Calculated properties

ScCuSSe (C2/m) by N12 → ΔE_f -1.13 eV/atom
stannite-type Cu2ZnGeSe4, biaxially strained by +2% in the (001) plane by HISS → theoretical VBM–CBM gap 1.33 eV; vs lab value: unstrained Cu2ZnGeSe4 (phase not stated): band gap 1.63 eV (direct)
InGeO3 (P-31m) by LDA → ε(0) 9.4
KSeO2F (P21/m) by r²SCAN → min. optical phonon freq. at Γ (imag. as negative) 47.55 cm^-1
Ba2Sr2InGa3Al4 (I4mm), applied [110]–[001] shear of +4.5% by HSE06 → density of states within about 0.4 eV of the Fermi energy 0.238 states/eV per atom, E(ε) − E(0) 4.582 meV atom⁻¹, shear stress τ 1.176 GPa
Si2CGe (Fmm2) by r²SCAN (remark: without LO-TO splitting) → top zone-centre optical mode 694 cm^-1
AlSiSe (R-3m) by rev-vdW-DF2 → second-order elastic constant C13 12.08 GPa, second-order elastic constant C33 41.09 GPa, second-order elastic constant C44 10.78 GPa, Poisson's ratio (Hill) 0.248
Mg2SeS (P-4m2), 2/2 superlattice by r²SCAN → atomic volume 24.3 A^3/atom
Hf4TaW3Si4 (I-42m) by r²SCAN → ΔE_f -0.58 eV/atom
Cs2Ga2BrCl5 (P1), biaxially strained by -1% in the (001) plane by PBEsol → atomic volume 33.8 A^3/atom
Zr3Au6Fe2Co (C2/m), on the lattice of Zr3Ir6Fe2Co by r²SCAN → density of states within about 0.4 eV of the Fermi energy 0.595 states/eV per atom
Bi3SbIn4O12 (Pm) by HSE06 → ΔE_f -1.31 eV/atom
W2AlGaS8 (Cm), applied [010]–[100] shear of +2.25% by r²SCAN → avg. NN distance r_NN 2.319 Å, distance from gallium to the closest atom in its first coordination shell 2.314 Å, distance from gallium to the furthest atom in its first coordination sphere 2.456 Å
Tl2NbIO6 (R3m) by r²SCAN → atomic volume 16.0 A^3/atom
RbKLi2Se2 (P4mm), biaxially strained by +1.5% in the (110) plane by HSE06 → theoretical E_g (direct) 3.269 eV
Rh8CoNi (P2/m) by PBEsol+SOC → magnetic moment per atom 0.28 μB/atom
LaPtCu2 (R3m) by r2SCAN+rVV10 → density of states within about 0.2 eV of the Fermi energy 0.413 states/eV per atom, average electron speed at the Fermi level 4.715 10⁵ m/s
ZnGaAlS2O2 (C2), biaxially strained by -1% in the (001) plane by MACE-MPA-0 (machine-learned potential) (remark: without LO-TO splitting) → top zone-centre optical mode 684 cm^-1
SrZn2Pd3 (P6/mmm) by r²SCAN → ΔE_f -0.68 eV/atom
CuZnGaSe3 (Cm) by PBEsol → atomic volume 21.8 A^3/atom
La2Ni2AsP (P-6m2) by HSE06 → density of states within about 0.2 eV of the Fermi energy 0.189 states/eV per atom
W3C2 (R-3c) by PBEsol → phonon resistivity ρ_ph perpendicular to c at T = 300 K 59.11 μΩ-cm, c-axis resistivity due to electron-phonon scattering at 300 K 65.79 μΩ-cm, λ 1.449, electron MFP at 300 K 1.584 nm
V3B4 (Immm), -1% uniaxial strain parallel to [100] by r²SCAN → a 2.938 Å, cell parameter along the b axis 3.033 Å, c-axis lattice parameter 13.17 Å, crystallographic density D_x 5.549 g cm⁻³, avg. NN distance r_NN 1.948 Å, distance from vanadium to the closest atom in its first coordination shell 2.209 Å; vs lab value: V3B4 (Immm): a = 2.986, b = 3.03, c = 13.18 Å (diffraction, on the paper's own axes); unstrained V3B4 (Cr3B4 type, Immm): density 5.35 g/cm³
Cr4N (Cmmm) by LDA → density of states within about 0.2 eV of the Fermi energy 1.117 states/eV per atom
CaZnAg4 (F-43m) by r²SCAN → atomic volume 19.8 A^3/atom
PtAuIn (Imma) by LDA (VWN) → density of states within about 0.2 eV of the Fermi energy 0.208 states/eV per atom
Pt2CuLi (Fm-3m) by BEEF-vdW → density of states within about 0.2 eV of the Fermi energy 0.694 states/eV per atom, average electron speed at the Fermi level 3.707 10⁵ m/s, G_VRH 30.31 GPa, Hill-averaged Young's modulus 84.54 GPa, second-order elastic constant C11 139.9 GPa, second-order elastic constant C12 130.5 GPa
KAg2AsCl6 (R-3) by PBEsol → m_e* 0.94 m_e
YAlTe2 (Pm) by PBEsol → bulk modulus B_0 61 GPa
Nb3CuN (Pm-3m) by PBEsol+DMFT → largest lasting magnetic moment of any d shell in the paramagnetic regime 0.113 μB, largest equal-time local magnetic moment of any d shell 1.721 μB, QP mass enhancement 1.130
CuY3N2S2 (P-4m2) by optB88-vdW (remark: doubtful: it includes the strain energy of another functional's geometry) → ΔE_f -1.51 eV/atom
Cd4S3Te (Pm) by r²SCAN → atomic volume 27.6 A^3/atom